Calculated properties

r²SCAN predicts that W3GeSi5 (Cm) (+3% uniaxial strain along [010]) has a volume per atom of 14.0 Å³ per atom. r²SCAN gives Ge6SeTe5 (Cm) (-2% biaxial strain in the (001) plane) a longest Ge–neighbour distance in the first coordination sphere of 3.272 Å and a strain perpendicular to the (001) plane of 1.961 %. LDA gives rutile HfO2 ((001) plane strained biaxially by +1.6%, remaining dimensions unchanged) an orientationally averaged effective hole mass (harmonic average) of 2.003 m₀, a strain energy per atom of 8.660 meV/atom and an average of the two in-plane principal stresses (tension taken as positive) of 7.484 GPa. LDA gives AlAsIn2P2 (P3m1) (biaxial ε∥ = -1.5%, (0001) plane) an orientationally averaged effective hole mass (harmonic average) of 0.148 m₀. SevenNet-0 (machine-learned potential) gives AlNi4Y (P-6m2) a ΔHf of -0.48 eV/atom. GW (G₀W₀@PBEsol) predicts that TlSe-type InS2Tl (shear strain of +4.5% between the [001] and [100] directions) has a calculated bandgap of 1.64 eV. Experimentally, unstrained InS2Tl (monoclinic layered, C2/c) has a band gap of 2.23 eV (300 K, optical measurements). GGA-PBEsol gives CInSc2 MAX phase a ΔHf of -0.60 eV/atom. HSE06@PBE predicts that ferroelectric LiNbO3 (R3c) ((10-10) plane strained biaxially by +2.4%, remaining dimensions unchanged) has a calculated minimum direct energy gap of 5.324 eV. As measured, unstrained LiNbO3 (R3c) has a smallest direct gap of 3.8 eV (single crystal, optical absorption). LDA predicts that ZrSnTe4 (P2/m) (+1% uniaxial strain along [001]) has a D(E) averaged from about 0.2 eV below to about 0.2 eV above EF of 0.483 states/eV per atom. GGA-PBE gives FeMnPt2 (I-4m2) (remark: not the ground state) a mass per unit volume of 14.37 g cm⁻³, a nearest-neighbor distance averaged over all atoms of 2.685 Å, an a of 3.798 Å, a c lattice constant of 8.031 Å and an average distance from the Pt site to its 12 nearest neighbors of 2.737 Å. CHGNet 0.3.0 (machine-learned potential) gives FeMnTi2 (P4/mmm) (remark: without LO-TO splitting) a highest optical phonon frequency at Γ of 267 cm^-1. HSE predicts that AgVO3 (Fd-3m) (on the lattice of AgSbO3) has a calculated bandgap of 1.85 eV. optB88-vdW gives Co2PtRh (P3m1) a calculated bandgap of 0.00 eV. GGA-PBEsol gives BaAuTeF (P4/nmm) a ΔHf of -1.90 eV/atom. rigid-ion Morse (force field) predicts that beta-AlCuO2 (biaxial ε∥ = +1%, (010) plane) (remark: doubtful: it relaxed to a cell whose proportions differ from the given one's by over 8%) has a volume per atom of 9.3 Å³ per atom. Experiment gives unstrained AlCuO2 (R-3m) a volume of 10.04 Å³/atom (diffraction). PET-OMAD-S (machine-learned potential) predicts that ordered ZrGa1.5Al1.5 (I-4m2) (biaxial ε∥ = -0.8%, (001) plane) has a volume per atom of 16.5 Å³ per atom. GGA-PBE gives Co9Mn3Si (P6_3/mmc) a volume per atom of 11.5 Å³ per atom. PBE+U predicts that LaMg3Mn4O12 (Im-3) has a calculated k-mesh bandgap (can be wider than the actual bandgap, values under 0.1 eV given as 0) of 0.00 eV. GGA-PBE gives B2 IRb a volume per atom of 45.4 Å³ per atom. Experimentally, IRb (Fm-3m) has a volume of 49.47 Å³/atom (diffraction). LDA gives a sheet of BiSb3S6 (on the lattice of BiSb3Se6) a calculated minimum direct energy gap of 1.019 eV. GGA-PBEsol gives HfZr3O8 (P-4m2) (-0.8% uniaxial strain along [001]) a calculated minimum direct energy gap of 4.071 eV. GFN1-xTB (tight binding) predicts that rock salt InN has a polycrystalline shear modulus in the Voigt-Reuss-Hill approximation of 72.35 GPa, a Hill-averaged Young's modulus of 182.0 GPa, a C11 of 290.4 GPa, a C12 of 42.49 GPa, a C44 of 49.67 GPa and a νH of 0.258. rVV10 gives ordered MoSe0.5Te1.5 (P3m1) (-2% [0001] uniaxial strain) (remark: without LO-TO splitting) a highest optical phonon frequency at Γ of 296 cm^-1. PBE+D3(BJ) predicts that InLiO2 (P4/nmm) (biaxial ε∥ = +1.5%, (001) plane) (remark: without LO-TO splitting) has a highest optical phonon frequency at Γ of 695 cm^-1.